Computed values

Crystal	Space group	Case	Theory	Remark	Result	measured
δ-HAlO₂	Pmn2₁, #31	at 10 gigapascals	PBE	-	lattice constant a 2.820 Å; lattice constant b 4.165 Å; lattice constant c 4.672 Å; density 3.631 g/cm³; mean distance to the nearest neighbour 1.352 Å; change in volume -5.461 %	HAlO2 (Pmn21): a = 2.83 Å (single crystal, 295 K, single-crystal X-ray diffraction, on the paper's own axes); HAlO2 (δ, Pmn21) at ambient pressure: density 3.533 g/cm³
monoclinic InSe	C2/m, #12	-	LDA	-	bulk modulus 34 GPa	bulk modulus 44 GPa (equation-of-state fit)
hexagonal close-packed Ru	-	-	optB88-vdW	-	density of states within about 0.2 eV of the Fermi level 0.826 states/eV per atom; mean Fermi velocity 6.733 10⁵ m/s	-
trigonal SnGeSSe	P3m1, #156	-	SevenNet-l3i5 (machine-learned potential)	-	elastic constant C44 9.34 GPa; Poisson's ratio (Hill average) 0.398; longitudinal speed of sound in a polycrystal 2.890 km/s; transverse speed of sound in a polycrystal 1.191 km/s; elastic Debye temperature 134.6 K	-
orthorhombic Ti₂SrBaO₆	Pmm2, #25	-	PBEsol	doubtful	hole mass (harmonic mean over directions) 1.265 m_e	-
monoclinic Al₂Cd₃SiO₈	Cm, #8	-	PBE	-	energy of formation -1.90 eV per atom	-
K4CdAs2	R-3m	on the lattice of K4ZnAs2	PET-MAD-S 1.6 (machine-learned potential)	-	bulk modulus 20 GPa	-
wurtzite CdSe	P6₃mc, #186	-	WC	-	calculated band gap 0.39 eV	band gap 1.74 eV (hexagonal)